Calculated properties

Compound, Symmetry, Case, lab value, Method, Volume [Å3/atom]
trigonal AuInSeTe, P3m1, pressure: 6 GPa, -, PBE+D3, 27.8
monoclinic Zr6TiGeO16, C2, (001) plane strained biaxially by -3.6%, -, GGA-PBE, 11.1
polar orthorhombic zirconia, -, +2.4% axial strain in the [001] direction, unstrained ZrO2 (Pca21): volume = 11.28 Å³/atom (diffraction), PET-OMAD-S (machine-learned potential), 11.4
CuAu-ordered AlGaAs2, -, -, -, PBE+D3, 23.3